Calculated properties

Pd-Cu compound Pd5Cu [#123]; PBEsol; electronic density of states near the Fermi level (within about 0.2 eV): 1.773 states/eV per atom
Nb-Mn-Ir-Al compound NbMnIrAl [#216]; r2SCAN+rVV10; electronic density of states near the Fermi level (within about 0.2 eV): 0.043 states/eV per atom
Ga8PAs4Sb3 [R3m]; PET-MAD-S 1.6 (machine-learned potential); bulk modulus B0: 59 GPa
molybdenum rhenium telluride MoReTe4 [#187]; rev-vdW-DF2; V/N: 25.5 Å³ per atom
FeRhAl2 [P4/mmm]; SCAN+rVV10 (remark: doubtful); formation energy per atom: -0.84 eV/atom
SbGaF6 [#148]; GW (G0W0@r2SCAN); computed minimum direct energy gap: 6.747 eV
CsLiTeBr4Cl2 [#5]; HSE06; computed band gap Eg: 3.42 eV
pseudobrookite Ga2TiO5; PBEsol; median of the optical transition energies: 6.907 eV; directionally averaged hole effective mass (harmonic mean): 1.300 m_0
Sc-Ir-Co compound Sc6IrCo5 [#65], +4.5% uniaxial strain along [001]; HSE12s (remark: doubtful); largest single-site spin moment (m_max): 1.613 μ_B
Co8Pt3 [C2/m]; PBEsol; electronic density of states near the Fermi level (within about 0.4 eV): 1.141 states/eV per atom; spin polarisation near the Fermi level: -54.74 %; largest single-site spin moment (m_max): 1.716 μ_B
HfZrVTe6 [R3]; vdW-DF; computed band gap Eg: 0.00 eV
Sr-Mg-Ga compound SrMg5Ga2 [#71]; r²SCAN; density: 3.031 g/cc; average nearest-neighbor distance: 2.816 Å; unit cell dimension a: 4.432 Å; length of lattice vector b: 8.196 Å; lattice parameter c: 10.51 Å; average distance from the Sr site to its 4 nearest neighbors: 3.364 Å
IrN2 [P21/c], -0.5% uniaxial strain along [010]; HSE06; V/N: 9.0 Å³ per atom
Ba2AgMg4Al3 [P-4m2]; LDA; V/N: 25.8 Å³ per atom
CsRb2AsO4 [I-42m]; HSEsol; computed band gap Eg: 4.98 eV
NiCo2Ir2ZnGa2 [P4mm]; optB88-vdW; electronic density of states near the Fermi level (within about 0.2 eV): 0.581 states/eV per atom; spin polarisation near the Fermi level: -37.10 %; largest single-site spin moment (m_max): 0.851 μ_B
C8H7SbSe2 [#4]; HSE06+D3; computed minimum direct energy gap: 1.383 eV
Hf6ZrTiP2 [P4/mmm]; PBEsol; electronic density of states near the Fermi level (within about 0.2 eV): 1.036 states/eV per atom; spin polarisation near the Fermi level: -1.13 %; polycrystalline shear modulus in the Voigt-Reuss-Hill approximation: 41.56 GPa; Young's modulus (Voigt–Reuss–Hill average): 111.8 GPa; elastic stiffness constant C11: 263.6 GPa; elastic stiffness constant C12: 47.32 GPa
Ca2WSeO8 [P2/c], +2.25% uniaxial strain along [100], other dimensions held; r²SCAN; electron effective mass: 1.04 m_0
V2NbCo3 [P4/mmm]; HSEsol (remark: doubtful: it relaxed to a cell whose proportions differ from the given one's by over 8%); V/N: 12.7 Å³ per atom
Nb-Ni-Pt compound Nb2NiPt [#25], at 2 GPa; r²SCAN; computed band gap Eg: 0.00 eV
U-Au-Sn compound UAu2Sn [#166], +1.5% uniaxial strain along [1-100]; r²SCAN; electronic density of states near the Fermi level (within about 0.4 eV): 0.537 states/eV per atom; largest single-site spin moment (m_max): 2.405 μ_B
Nb-V-Pd compound Nb2VPd12 [#87]; SevenNet-0 (machine-learned potential); bulk modulus B0: 178 GPa
Ti8C2N3 [#12]; GFN1-xTB (tight binding); V/N: 11.5 Å³ per atom
UAl2 [Fd-3m], +3% uniaxial strain along [001]; r²SCAN; computed band gap Eg: 0.00 eV; vs experiment: unstrained UAl2 (Fd-3m): band gap 0 eV (a metal, no gap)
monoclinic Nb6C5; HSE06; V/N: 12.0 Å³ per atom; vs experiment: volume 12.00 Å³/atom (diffraction)
C11H13ClN2O [#2], +1.5% uniaxial strain along [100], other dimensions held; B3PW91; computed minimum direct energy gap: 4.591 eV
ordered AlAs0.2Sb0.8 [#82]; PBEsol (remark: without LO-TO splitting); top zone-centre optical mode: 327 cm-1
KAt [Fm-3m]; HSE06; formation energy per atom: -1.73 eV/atom
lithium niobium oxide Li3NbO8 [#121]; GW (G0W0@HSE06); computed band gap Eg: 6.21 eV
Nb-Pb compound Nb8Pb [#139]; r²SCAN; elastic stiffness constant C33: 235.2 GPa; elastic stiffness constant C44: 46.27 GPa; ν_VRH: 0.408; longitudinal acoustic velocity (polycrystalline average): 4.650 km s⁻¹; vt (polycrystal): 1.833 km s⁻¹; elastic Debye temperature θD: 232.8 K
magnesium thallium hafnium telluride MgTl2HfTe4 [#125]; TM (remark: doubtful); directionally averaged hole effective mass (harmonic mean): 0.600 m_0